Calculated properties

r2SCAN meta-GGA predicts that LaFeGa6 (P4/mmm) has an average Bader volume of La of 22.9 Å^3, an average Bader volume of Fe of 14.3 Å^3 and an average Bader volume of Ga of 18.5 Å^3.

r2SCAN meta-GGA gives hexagonal La3IrGa3Si2 (P-62m, no. 189) a bulk modulus B of 81 GPa.

r2SCAN meta-GGA predicts that YbAg2 (I4/mmm) has a volume per atom of 21.3 Å3/atom. In experiments on YbAg2 (Imma), the volume is 22.93 Å³/atom (diffraction).

r²SCAN+U predicts that monoclinic Ag5Co2F12 (C2/m, no. 12) has a Pugh ratio (K/G) of 4.47, a longitudinal elastic wave velocity (vl) of 3.61 km/s, a transverse elastic wave velocity vt of 1.50 km/s, a vm of 1.69 km/s, a Debye temperature θD of 208 K and a minimum lattice thermal conductivity of 0.63 W m⁻¹ K⁻¹.